GGA-PBE run on C1 Hf1 N4 Zr4 [Cm] finished: DOS within ~0.4 eV of EF = 0.292 states/eV per atom
LDA run on Ge4Te3Se [R3m] finished: elastic stiffness c44 = 43.38 GPa, highest Γ-point phonon frequency of the simulation cell = 162.9 1/cm, enthalpy of mixing ΔH_mix from the R3m end members GeTe and GeSe = 16.64 meV/atom, Poisson's ratio νH in the Hill approximation = 0.211, speed of sound (longitudinal, polycrystalline) = 3.783 km/s, polycrystalline shear wave velocity = 2.288 km/s
PBE0 run on γ-GaSe [R3m], neutral Va_Se (site 2 of 2), 52-atom cell finished: computed width of the largest electronic gap close to EF = 1.690 eV, computed ε(lowest unoccupied) − ε(highest occupied) = 1.690 eV; vs lab value: undoped GaSe (R3m): band gap = 2.0 eV
GGA-PBEsol run on ZrGeO4 [Cmmm] finished: minimum optical phonon frequency ω_min at the Γ point (imaginary modes negative) = 123.5 1/cm, mean clamped-ion dielectric constant = 4.931
GGA-PBEsol run on K2OsBr6 [Fm-3m], Se substituting for Br, 1 in 24 (remark: doubtful: the result may have an error that comes from the set-up or the analysis) finished: DOS within ~0.4 eV of EF = 0.448 states/eV per atom
GGA-PBE run on Na2Au3 [Immm], (100) surface, 4.8 Å film finished: DOS within ~0.2 eV of EF = 0.543 states/eV per atom
GGA-PBE run on In2GaAlSb4 [Pmm2], neutral Al-on-In antisite, 32-atom cell finished: computed ε(lowest unoccupied) − ε(highest occupied) = 0.000 eV
PET-OMat-S (machine-learned potential) run on L10 NiPd [P4/mmm] finished: elastic stiffness c44 = 102.8 GPa, Poisson's ratio νH in the Hill approximation = 0.333, speed of sound (longitudinal, polycrystalline) = 5.025 km/s, polycrystalline shear wave velocity = 2.513 km/s, Debye temperature ΘD from the average sound velocity = 355.4 K